Calculated properties

- ferroelectric orthorhombic HfO₂, -1% biaxial strain in the (100) plane: PET-OMAD-S (machine-learned potential) strain energy 2.774 meV per atom, average in-plane normal stress (+ tensile, − compressive) -4.044 GPa
- Al2AsSb in P-4m2, -0.5% uniaxial strain along [110]: DFT (r2SCAN) strain energy 0.141 meV per atom, axial stress under uniaxial loading (tensile positive) -0.344 GPa
- orthorhombic WRu in Pmma, #51: HISS calculated band gap 0.00 eV [experiment: WRu (phase not stated): band gap = 0 eV (a metal, no gap)]
- BaSr2In in I4/mmm: hybrid DFT (HSE06) average volume per atom 47.8 Å³/atom
- hexagonal KSrCO₃F in P-6m2, #187, -1% biaxial strain in the (0001) plane: AM05 calculated minimum direct band gap 4.301 eV [experiment: unstrained KSrCO3F (P-6m2): optical gap = 6.36 eV (single crystal, UV transmission cut-off wavelength)]
- orthorhombic ScInAuAl in Pmmm, #47, on the lattice of ScInGaAl: DFT (r2SCAN) mean nearest-neighbour (NN) spacing 2.964 Å, mean bond length between the Au site and its 12 nearest neighbours 2.986 Å
- TiAgF6 in P-1, +1.5% biaxial strain in the (001) plane: hybrid DFT (HSE06) average volume per atom 16.1 Å³/atom [experiment: unstrained TiAgF6 (P-1): volume = 14.10 Å³/atom (diffraction)]
- tetragonal Nb₂Co₂GaBi in I-42d, #122: DFT-PBEsol incompressibility 167 GPa
- LuCuO2 in P63/mmc: PET-OMAD-S (machine-learned potential) average volume per atom 14.2 Å³/atom
- tetragonal Fr₂PIBr₄ in I4mm, #107: DFT (r2SCAN) (remark: without LO-TO splitting) top zone-centre optical mode 329 cm^-1
- tetragonal TaIrCu₂ in I4/mmm, #139: vdW-DF density of states within about 0.2 eV of the Fermi energy 0.524 states/eV per atom, average Fermi velocity 4.429 10⁵ m/s
- trigonal Y₂In₃Ga₃As₈ in P3m1, #156: DFT-PBEsol (remark: without LO-TO splitting) top zone-centre optical mode 259 cm^-1
- tetragonal BaLa₂ZnO₅ in I4/mcm, #140: r2SCAN+D3(BJ)-ATM formation energy per atom -3.12 eV/atom
- Nb5Ir in Cmmm, on the lattice of V5Ir: DFT-PBEsol (remark: without LO-TO splitting) top zone-centre optical mode 364 cm^-1
- monoclinic Cd₂Sn₃O₈ in C2/m, #12, at 3 GPa: DFT (r2SCAN) lattice parameter a 10.87 Å, b-axis lattice constant 6.282 Å, c-axis lattice parameter 5.331 Å, crystal density 6.841 g/cm3, mean nearest-neighbour (NN) spacing 2.074 Å, shortest Cd–neighbor distance in the first coordination shell 2.198 Å
- hexagonal SrMg₅ in P6/mmm, #191: DFT (LDA) density of states within about 0.2 eV of the Fermi energy 0.545 states/eV per atom
- rhombohedral InGa₅B₂P₈ in R3m, #160: DFT-PBEsol lowest zone-center optical phonon frequency (negative if imaginary) 39.22 cm^-1
- monoclinic Sn₃Se₄Te₂ in C2/m, #12: optPBE-vdW calculated band gap 0.00 eV
- orthorhombic Ca₂CuNi₂ in Immm, #71: PET-OMat-S (machine-learned potential) lowest zone-center optical phonon frequency (negative if imaginary) 117.2 cm^-1
- Mg2Co3Ga in R-3m: DFT-PBEsol C13 69.63 GPa, C33 212.5 GPa, C44 61.31 GPa, largest local spin magnetic moment μ_spin 1.288 μ_B, isotropic Poisson ratio (VRH) 0.284, longitudinal sound speed in the polycrystalline material 5.860 km/s
- Fr2NaAlF6 in Fm-3m: r2SCAN+D4+SOC calculated minimum direct band gap 6.874 eV
- wurtzite MgTe: PET-OMAD-S+D3(BJ) (machine-learned potential) (remark: without LO-TO splitting) top zone-centre optical mode 271 cm^-1
- orthorhombic MoPAs in Cmc2₁, #36, -2.25% biaxial strain in the (001) plane, other dimensions held: DFT-PBEsol density of states within about 0.2 eV of the Fermi energy 0.158 states/eV per atom, strain energy 22.05 meV per atom, average in-plane normal stress (+ tensile, − compressive) -10.74 GPa
- tetragonal B₃N₂As in I-4m2, #119, +2.25% uniaxial strain along [110], other dimensions held: WC calculated minimum direct band gap 0.982 eV
- hexagonal KBeSb in P-6m2, #187: DFT-PBEsol incompressibility 33 GPa
- tetragonal TaMo₇ in P4/mmm, #123: hybrid DFT (HSE06) density of states within about 0.2 eV of the Fermi energy 0.449 states/eV per atom, polycrystalline shear modulus in the Voigt-Reuss-Hill approximation 133.9 GPa, Hill Young's modulus E_H 346.4 GPa, C11 443.4 GPa, C12 227.9 GPa, C13 164.1 GPa
- tetragonal HfZr₄Zn₃ in P4/mmm, #123: r2SCAN-L (remark: doubtful: it relaxed to a cell whose proportions differ from the given one's by over 8%) formation energy per atom -0.21 eV/atom
- orthorhombic Ba₂MnO₃ in Immm, #71: hybrid DFT (HSE06) calculated band gap 0.00 eV
- tetragonal MnAlSi in I4mm, #107: hybrid DFT (HSE06) C33 312.1 GPa, C44 218.3 GPa, isotropic Poisson ratio (VRH) 0.177, longitudinal sound speed in the polycrystalline material 8.860 km/s, shear sound speed (polycrystalline) 5.551 km/s, Θ_D (elastic) 800.9 K
- monoclinic Ti₅Te in C2/m, #12, on the lattice of Zr5Te: r2SCAN+SOC calculated band gap 0.00 eV
- trigonal CsScGeBr₆ in P312, #149: DFT (r2SCAN) lattice parameter a 7.073 Å, c-axis lattice parameter 8.183 Å, crystal density 3.418 g/cm3, mean nearest-neighbour (NN) spacing 2.785 Å, shortest Br–neighbor distance in the first coordination shell 2.661 Å, longest Br–X distance (X = first-shell neighbor) 2.798 Å
- rock-salt CdO, -1.6% uniaxial strain along [001]: hybrid DFT (HSE06) calculated band gap 0.85 eV [experiment: unstrained CdO (Fm-3m): optical gap = 2.3 eV (direct)]